TiNiAs (Pnma, no. 62) | r2SCAN+rVV10 | volume: 13.5 Å3/atom
Pd7Se4 (P21212) | DFT-r2SCAN | volume: 17.6 Å3/atom
Li₂ZnSnS₄ (Pc, no. 7) | DFT-r2SCAN | volume: 21.4 Å3/atom
CdGaSbTe (R3m, no. 160) | DFT-r2SCAN | volume: 31.9 Å3/atom
Co₃ZnC (Pm3̄m, no. 221) | DFT-r2SCAN | volume: 10.3 Å3/atom
CaCd₂Sb₂ (P3̄m1, no. 164) | r2SCAN+rVV10 | volume: 28.4 Å3/atom [experimental value: volume = 28.44 Å³/atom (diffraction)]
β-UO₂(OH)₂ | r2SCAN+rVV10 | volume: 12.2 Å3/atom [experimental value: volume = 12.59 Å³/atom (diffraction)]
Gd₂AgTl (Fm3̄m, no. 225) | DFT-r2SCAN | volume: 26.2 Å3/atom
Cs3Ag3As2 (R-3m) | DFT-r2SCAN | volume: 33.4 Å3/atom
Sr₂Co₄GaSi₃ (P4mm, no. 99) | DFT-r2SCAN | volume: 16.9 Å3/atom
Si₂BP (P4̄m2, no. 115) | DFT-r2SCAN | volume: 15.2 Å3/atom
WRu₇ (P6̄m2, no. 187) | DFT-r2SCAN | volume: 13.8 Å3/atom